HSE06+D3 gives SbSeCl (P63mc) a calculated min. direct gap of 1.593 eV. HSE12 predicts that the (110) surface plane of Zn2PAt (I-42d) (6.3 Å slab) has a calculated min. direct gap of 3.230 eV. LDA gives the (100) surface of Ga3Al2P5 (C2) (12.9 Å film) a calculated min. direct gap of 1.340 eV. HSEsol gives a sheet of Sn2Ge2S3Se5 (Pm) (3 layers) a calculated min. direct gap of 1.018 eV. rev-vdW-DF2 gives the (11-20) surface plane of Ca2MgO3 (calcium magnesium oxide) (P-3m1) (4.9 Å slab) a calculated min. direct gap of 1.496 eV. HSE06 predicts that Cd2Zn3S2Se3 (Imm2) has a calculated min. direct gap of 1.967 eV. HSE06 gives Cd5HgTe6 (C2) a calculated min. direct gap of 1.212 eV. PBEsol gives the (100) surface plane of CsAlTe2 (cesium aluminum telluride) (I4/mcm) (13.5 Å slab) a calculated min. direct gap of 2.144 eV. HSE06+D3 gives a freestanding sheet of Bi2S2Te (R-3m) (1-layer) a calculated min. direct gap of 1.907 eV. PBEsol+D3(BJ) gives a freestanding sheet of InSnSe3 (indium tin selenide) (P-31m) (2L) a calculated min. direct gap of 0.836 eV. HSE06 predicts that the (100) surface of BeZnS2 (Pna21) (12.4 Å film) has a calculated min. direct gap of 4.310 eV. sX-LDA gives the Cs-Na-Bi compound CsNa2Bi (P-3m1) (remark: doubtful: the gap is so narrow that the bands may be crossed or inverted) a calculated min. direct gap of 0.130 eV. r2SCAN+SOC predicts that the (010) surface plane of Ge5Si (P21/m) (8.0 Å slab, dangling bonds saturated with H) has a calculated min. direct gap of 1.452 eV. HSE06 predicts that the (11-20) surface plane of CdZn3S4 (cadmium zinc sulfide) (R3m) (9.6 Å slab) has a calculated min. direct gap of 3.224 eV. As measured, Cd0.25Zn0.75S (alloy, P63mc) has a band gap of 3.2 eV (film, optical absorption). HISS predicts that the (100) surface plane of Cu2CdSiS4 (I-42m) (10.8 Å slab) has a calculated min. direct gap of 2.660 eV. As measured, bulk Cu2CdSiS4 (orthorhombic, Pmn21) has a band gap of 2.45 eV. rVV10 gives GeAs2Te4 (R-3m) a calculated min. direct gap of 0.280 eV. HSE12 gives a film, in (001) orientation, of AgBS2 (roughly 9 angstroms thick, using the ordered phase's crystallographic axes, outermost sulfur atoms replaced by oxygen) a calculated min. direct gap of 3.397 eV. r2SCAN predicts that Hg2Zn3S2Te3 (Imm2) has a calculated min. direct gap of 0.271 eV. HSE06 gives the (100) surface plane of MgTl2SiSe4 (I-42m) (11.9 Å slab) a calculated min. direct gap of 1.546 eV. HSE03+SOC gives the (110) surface plane of In2SnS (indium tin sulfide) (I-42d) (8.8 Å slab) a calculated min. direct gap of 1.036 eV. HSE06 gives the (111) surface plane of vacancy-ordered double perovskite cesium hexabromotellurate (Fm-3m) (6.3 Å slab) a calculated min. direct gap of 3.244 eV. HSE06 predicts that the (110) surface of rutile TiO2 (P42/mnm) (6.5 Å film) has a calculated min. direct gap of 3.943 eV. As measured, bulk TiO2 (rutile, P42/mnm) has a smallest direct gap of 3.2 eV. mTASK predicts that the (010) surface plane of In2AlNP2 (Imm2) (9.8 Å slab) has a calculated min. direct gap of 1.050 eV. HSE06 predicts that the (010) surface plane of LiCdInSe3 (lithium cadmium indium selenide) (Cm) (6.3 Å slab) has a calculated min. direct gap of 2.537 eV. HSE06 gives the (11-20) surface of FrK2H3 (P-3m1) (8.3 Å film) a calculated min. direct gap of 3.183 eV. HSE06 predicts that BeAg2SnS4 (beryllium silver tin sulfide) (I-42m) has a calculated min. direct gap of 1.513 eV and a hole conductivity effective mass (directional harmonic mean) of 0.450 mₑ. LDA gives indium tantalate (Cmmm) a calculated min. direct gap of 2.455 eV. r2SCAN gives the (001) surface plane of AlSiP3 (Pnma) (6.1 Å slab) a calculated min. direct gap of 1.706 eV. HSE06 predicts that Li2BaAs2 (lithium barium arsenide) (I4/mmm) has a calculated min. direct gap of 1.056 eV. PBEsol predicts that Cd3STe2 (P3m1) (remark: doubtful: the gap is so narrow that the bands may be crossed or inverted) has a calculated min. direct gap of 0.117 eV. PBEsol gives a film, in (010) orientation, of LaPTe (roughly 8 angstroms thick, using the ordered phase's crystallographic axes, outermost tellurium atoms replaced by selenium) a calculated min. direct gap of 0.205 eV. HSEsol gives a freestanding sheet of InSbSTe2 (Pm) (2L) a calculated min. direct gap of 0.730 eV.